First-principles data

| compound | symmetry | system | measured | functional | result |
|---|---|---|---|---|---|
| manganese iron germanide (Mn<sub>2</sub>Fe<sub>2</sub>Ge) | I4/mmm | - | - | r²SCAN | volume 12.8 Å³ per atom |
| Ba<sub>2</sub>Br<sub>2</sub>O<sub>2</sub>Zn | I4/mmm | - | - | r²SCAN | volume 22.2 Å³ per atom |
| iron selenide (Fe<sub>3</sub>Se<sub>4</sub>) | Pmm2 | - | Fe3Se4 (C2/m): volume = 17.70 Å³/atom (diffraction) | r²SCAN | volume 24.1 Å³ per atom |
| AgCs<sub>6</sub>SbTe | P-6 | - | - | r²SCAN+rVV10 | formation energy -0.63 eV per atom |
| InScCs₂F₆ | Fm3̄m, #225 | - | - | HSE06 | calculated band gap 4.95 eV |
| indium aluminum telluride (InAlTe<sub>2</sub>) | I4/mcm | - | - | r²SCAN+rVV10 | formation energy -0.45 eV per atom |
| SrPbCu4O4 | C2 | no spin | - | r²SCAN | formation energy -1.15 eV per atom |
| cuprite (Cu<sub>2</sub>O) | - | compare: mixture | - | PBEsol against the same mixture | energy in PBEsol above the mixture of its competing phases 26 meV per atom |
| potassium lithium bromide (KLi<sub>4</sub>Br<sub>5</sub>) | Cc | - | - | r²SCAN | volume 28.4 Å³ per atom |
| lithium manganese copper phosphide (LiMn<sub>3</sub>CuP<sub>3</sub>) | Pmn2<sub>1</sub> | - | - | r²SCAN | volume 16.6 Å³ per atom |
| cesium gold tantalum telluride (CsAu<sub>2</sub>TaTe<sub>4</sub>) | P2 | - | - | r²SCAN | net magnetic moment 0.00 μB per atom |
| ScNbN2 | R3m | - | - | r²SCAN | net magnetic moment 0.00 μB per atom |
| intermetallic MgAu<sub>2</sub>Zn | Fm-3m | - | - | PBE | bulk modulus 98 GPa |
| Li2PtS3 | C2/m | - | - | r²SCAN | net magnetic moment 0.00 μB per atom |
| rubidium manganese oxide (RbMn<sub>3</sub>O<sub>6</sub>) | Cmcm | - | - | r²SCAN+rVV10 | volume 14.3 Å³ per atom |
| intermetallic Ba<sub>3</sub>Rh<sub>5</sub>In | R-3m | - | - | r²SCAN | net magnetic moment 0.00 μB per atom |